Calculated properties

When NaSrSbCl6 (P312, no. 149) (in the unit cell of NaCaSbCl6) is calculated with r²SCAN, the single-crystal elastic constant C13 is 20.42 GPa, the single-crystal elastic constant C33 is 30.33 GPa, the single-crystal elastic constant C44 is 10.75 GPa, the Poisson's ratio (Hill) is 0.355, the polycrystalline longitudinal elastic wave velocity vl is 3.629 km/s and the speed of sound (shear waves, polycrystal) is 1.722 km/s.
When Ba2ZrO2Se2 (I4/mmm, no. 139) is calculated with GGA-PBEsol, the single-crystal elastic constant C13 is 23.40 GPa, the single-crystal elastic constant C33 is 103.6 GPa, the single-crystal elastic constant C44 is 24.96 GPa, the Poisson's ratio (Hill) is 0.255, the polycrystalline longitudinal elastic wave velocity vl is 4.620 km/s and the speed of sound (shear waves, polycrystal) is 2.649 km/s.
We ran rVV10 on NbS2H (R3m) and found that its single-crystal elastic constant C13 is 12.54 GPa, its single-crystal elastic constant C33 is 50.83 GPa, its single-crystal elastic constant C44 is 12.39 GPa and its Poisson's ratio (Hill) is 0.257.
When LaTlSeTe (P-6m2, no. 187) is calculated with r²SCAN, the single-crystal elastic constant C13 is 24.42 GPa, the single-crystal elastic constant C33 is 53.52 GPa, the single-crystal elastic constant C44 is 16.07 GPa, the Poisson's ratio (Hill) is 0.303, the polycrystalline longitudinal elastic wave velocity vl is 2.982 km/s and the speed of sound (shear waves, polycrystal) is 1.586 km/s.
When Be2Zn3SSe4 (I-4m2, no. 119) is calculated with optPBE-vdW, the single-crystal elastic constant C13 is 49.59 GPa, the single-crystal elastic constant C33 is 99.25 GPa, the single-crystal elastic constant C44 is 42.99 GPa, the Poisson's ratio (Hill) is 0.276, the polycrystalline longitudinal elastic wave velocity vl is 4.933 km/s and the speed of sound (shear waves, polycrystal) is 2.742 km/s.
When TiCoIrAl (P4_222, no. 93) (in the unit cell of TiCoNiAl) is calculated with r²SCAN, the single-crystal elastic constant C13 is 235.0 GPa, the single-crystal elastic constant C33 is 393.7 GPa, the single-crystal elastic constant C44 is 162.9 GPa, the maximum spin magnetic moment on a single atom is 1.189 μ_B, the Poisson's ratio (Hill) is 0.311 and the polycrystalline longitudinal elastic wave velocity vl is 6.466 km/s.
We ran r²SCAN on MgFeRh4Al2 (P4/mmm, no. 123) and found that its single-crystal elastic constant C13 is 123.2 GPa, its single-crystal elastic constant C33 is 325.5 GPa, its single-crystal elastic constant C44 is 116.0 GPa, its maximum spin magnetic moment on a single atom is 3.439 μ_B, its Poisson's ratio (Hill) is 0.260 and its polycrystalline longitudinal elastic wave velocity vl is 6.370 km/s.
We ran GGA-PBEsol on Ti (P6/mmm, no. 191) and found that its single-crystal elastic constant C13 is 59.52 GPa, its single-crystal elastic constant C33 is 263.0 GPa, its single-crystal elastic constant C44 is 56.48 GPa, its Poisson's ratio (Hill) is 0.276, its polycrystalline longitudinal elastic wave velocity vl is 6.557 km/s and its speed of sound (shear waves, polycrystal) is 3.649 km/s. In the lab, it shows a C13 of 60.8 GPa (300 K, measured polycrystal stiffness), a C33 of 228.4 GPa (300 K, measured polycrystal stiffness) and a C44 of 70.5 GPa (300 K, measured polycrystal stiffness). In the lab, Ti (P63/mmc) shows a Poisson's ratio of 0.34 (>99% purity) and a longitudinal speed of sound of 6100 m/s (298 K). In the lab, Ti (hcp, P63/mmc) shows a transverse speed of sound of 3092 m/s (polycrystal).
We ran HSE on MgCrRh2 (P4/mmm, no. 123) and found that its single-crystal elastic constant C13 is 101.7 GPa, its single-crystal elastic constant C33 is 221.8 GPa, its single-crystal elastic constant C44 is 102.3 GPa, its maximum spin magnetic moment on a single atom is 3.233 μ_B, its Poisson's ratio (Hill) is 0.277 and its polycrystalline longitudinal elastic wave velocity vl is 5.420 km/s.
We ran GGA-PBEsol on BaP2HfO6 (R-3, no. 148) and found that its single-crystal elastic constant C13 is 51.91 GPa, its single-crystal elastic constant C33 is 91.54 GPa, its single-crystal elastic constant C44 is 37.02 GPa, its Poisson's ratio (Hill) is 0.268, its polycrystalline longitudinal elastic wave velocity vl is 4.689 km/s and its speed of sound (shear waves, polycrystal) is 2.640 km/s.
We ran r²SCAN on BiTaO4 (I4_1/amd, no. 141) and found that its single-crystal elastic constant C13 is 89.01 GPa, its single-crystal elastic constant C33 is 237.9 GPa, its single-crystal elastic constant C44 is 27.07 GPa, its Poisson's ratio (Hill) is 0.372, its polycrystalline longitudinal elastic wave velocity vl is 4.693 km/s and its speed of sound (shear waves, polycrystal) is 2.119 km/s.
When MnPt3Ni4 (P4/mmm) is calculated with LDA (remark: not the ground state; doubtful: the cell isn't fully relaxed), the single-crystal elastic constant C13 is 132.4 GPa, the single-crystal elastic constant C33 is 256.2 GPa, the single-crystal elastic constant C44 is 149.2 GPa, the maximum spin magnetic moment on a single atom is 0.973 μ_B, the magnetocrystalline anisotropy energy (positive for an easy axis) is 0.102 meV/atom and the MAE per unit volume (positive for easy-axis anisotropy) is 1.353 MJ/m³.
When TiIrGe (P-6m2) is calculated with HSE, the single-crystal elastic constant C13 is 84.71 GPa, the single-crystal elastic constant C33 is 382.9 GPa, the single-crystal elastic constant C44 is 63.92 GPa, the Poisson's ratio (Hill) is 0.323, the polycrystalline longitudinal elastic wave velocity vl is 5.372 km/s and the speed of sound (shear waves, polycrystal) is 2.745 km/s.
We ran r²SCAN on AlSnO3 (P-31m, no. 162) and found that its single-crystal elastic constant C13 is 58.10 GPa, its single-crystal elastic constant C33 is 172.2 GPa, its single-crystal elastic constant C44 is 24.83 GPa, its Poisson's ratio (Hill) is 0.315, its polycrystalline longitudinal elastic wave velocity vl is 6.274 km/s and its speed of sound (shear waves, polycrystal) is 3.264 km/s.
When ScPtPd2 (P4/mmm, no. 123) is calculated with r²SCAN, the single-crystal elastic constant C13 is 142.8 GPa, the single-crystal elastic constant C33 is 243.1 GPa, the single-crystal elastic constant C44 is 99.78 GPa, the Poisson's ratio (Hill) is 0.316, the polycrystalline longitudinal elastic wave velocity vl is 4.815 km/s and the speed of sound (shear waves, polycrystal) is 2.499 km/s.
When ZrCdAl2 (P4/mmm, no. 123) is calculated with GGA-PBEsol, the single-crystal elastic constant C13 is 58.44 GPa, the single-crystal elastic constant C33 is 188.6 GPa, the single-crystal elastic constant C44 is 68.76 GPa, the Poisson's ratio (Hill) is 0.229, the polycrystalline longitudinal elastic wave velocity vl is 5.765 km/s and the speed of sound (shear waves, polycrystal) is 3.417 km/s.